Q: What does PET-MAD-S 1.6+D3(BJ) (machine-learned potential) give for imiterite (Ag$_2$HgS$_2$)?
A: The atomic volume is 20.2 Å3/atom.
In experiments on it, the volume is 20.34 Å³/atom (diffraction).

Q: What does PET-OMat-S (machine-learned potential) give for PtAuAl$_2$ (space group P2$_1$/c)?
A: The ΔH$_f$ is -0.68 eV per atom.